Calculations on Ga2TeSe (No. 160) with HSE06@PBE yield a calculated smallest direct gap of 0.743 eV. When GaTe0.5Se0.5 (alloy, monoclinic, C2/m) is measured, the band gap is 1.8 eV (nanostructure, photoluminescence).